Simulation summary

We ran r²SCAN on L10 MnPd [P4/mmm] and found that its mean atomic volume is 14.7 Å^3/atom. Experimentally, it has a volume of 14.84 Å³/atom (diffraction). We ran r²SCAN on DyNiGa2 [Cmcm] and found that its mean atomic volume is 17.0 Å^3/atom. When W4Mo [R-3m] is calculated with r²SCAN, the mean atomic volume is 15.8 Å^3/atom. When Ca3La2Ag2ZrF18 [P3] (spin polarization neglected) is calculated with PBE0, the mean atomic volume is 13.9 Å^3/atom. When AsSe2 [C2] is calculated with vdW-DF3-opt2, the mean atomic volume is 24.9 Å^3/atom. When ScMg3Au2 [Pmc2_1] is calculated with r²SCAN, the mean atomic volume is 19.7 Å^3/atom. When TlSn2Br5 [I4/mcm] is calculated with r2SCAN+rVV10, the mean atomic volume is 30.6 Å^3/atom. We ran r²SCAN on Ag8Zn3Sc4VF28 [P-1] and found that its mean atomic volume is 13.9 Å^3/atom. We ran r²SCAN on GeSi3O8 [P3_221] and found that its mean atomic volume is 12.8 Å^3/atom. When CoPd [Cmcm] is calculated with r²SCAN, the mean atomic volume is 13.1 Å^3/atom. We ran r²SCAN on NaLaTi2O6 [R3] and found that its mean atomic volume is 11.6 Å^3/atom. When KPd4Se2 [Cmmm] is calculated with r²SCAN, the mean atomic volume is 20.6 Å^3/atom. When YNiZn [Pnma] is calculated with r²SCAN, the mean atomic volume is 17.6 Å^3/atom. When YRu3B2 [P6/mmm] is calculated with r²SCAN, the mean atomic volume is 13.1 Å^3/atom. Measurements on it find a volume of 13.13 Å³/atom (diffraction). When Mg4Zr [C2/m] is calculated with r²SCAN, the mean atomic volume is 22.5 Å^3/atom. We ran r²SCAN on CaPdF6 [R-3] and found that its mean atomic volume is 14.2 Å^3/atom. Experiment gives CaPdF6 (R-3) a volume of 14.18 Å³/atom (diffraction). When NaVO2F2 [P2_1] is calculated with r2SCAN+rVV10, the mean atomic volume is 12.4 Å^3/atom. In experiments on it, the volume is 12.96 Å³/atom (diffraction). We ran HSE on SrNi4O8 [R-3m] and found that its mean atomic volume is 12.7 Å^3/atom. We ran r²SCAN on DyCd5 [Cmmm] and found that its mean atomic volume is 22.6 Å^3/atom. We ran vdW-DF-cx on NaTlO2 [R-3m] and found that its mean atomic volume is 13.6 Å^3/atom. When BeCdSi2P4 [I-4] is calculated with r²SCAN, the mean atomic volume is 18.9 Å^3/atom. When ScGeTe4 [Cmc2_1] is calculated with rev-vdW-DF2, the mean atomic volume is 29.3 Å^3/atom. We ran r²SCAN on PtGeSe [Pca2_1] and found that its mean atomic volume is 18.6 Å^3/atom. In experiments on it, the volume is 18.24 Å³/atom (diffraction). When IrNb15N16 [Fmm2] (spin polarization neglected) is calculated with r²SCAN, the mean atomic volume is 10.8 Å^3/atom. We ran r²SCAN on HfFe3 [P3m1] and found that its mean atomic volume is 13.9 Å^3/atom. When Ti3TaAl2C2 [P3m1] is calculated with r2SCAN+rVV10, the mean atomic volume is 13.8 Å^3/atom. When Sc16MnCu32Ga15 [Im-3m] is calculated with r²SCAN, the mean atomic volume is 14.4 Å^3/atom. We ran r²SCAN on LiLa3Ge3 [Cmcm] and found that its mean atomic volume is 26.2 Å^3/atom. We ran r2SCAN0 on Ba8Zr7WO24 [Pm-3m] and found that its mean atomic volume is 14.5 Å^3/atom. We ran r²SCAN on Hf2TiC2 [C2/m] and found that its mean atomic volume is 14.0 Å^3/atom. When AgGa2AsSe2 [I-4m2] is calculated with r2SCAN+rVV10, the mean atomic volume is 23.9 Å^3/atom. We ran r2SCANh on Ag8RhV7F48 [R-3] and found that its mean atomic volume is 14.1 Å^3/atom.